First-principles data

Formula & Symmetry & System & Functional & Remark & Ionization potential [eV] & experimental value \\
\hline
In3Ga2P5 & I-4m2 & (100) surface, 8.2 Å film & PBE+D3 & - & 5.27 & - \\
trigonal HfZr$_2$Se$_6$ & P-31m & 2D sheet, 1-layer slab & PBE+D3(BJ) & - & 5.50 & - \\
α-CuInSe$_2$ & - & (110)-oriented surface, 8.2 Å slab & PBEsol & - & 5.04 & CuInSe2 (I-42d): ionisation energy = 5.65 eV (single crystal, (011) face, photoelectron spectroscopy) \\
trigonal Ga$_2$NAs & P3m1 & (11-20)-oriented surface, 9.0 Å slab & PBEsol & - & 4.70 & - \\
WZ AlAs & - & (10-10)-oriented surface, 10.4 Å slab & PBE & - & 5.35 & AlAs (F-43m): ionisation energy = 6 eV \\
trigonal Ga$_2$AlNP$_2$ & P3m1 & (11-20)-oriented surface, 5.5 Å slab & PBEsol & - & 5.31 & - \\
HfZrN$_2$Cl$_2$ & - & In dopant on a Zr site ($\mathrm{In_{Zr}}$) in a sheet, 1/4 substitution & HSE06@PBE & doubtful & 7.58 & - \\
CuPt-ordered InGaAs$_2$ & - & (11-20)-oriented surface, 8.4 Å slab & TPSS & - & 4.96 & - \\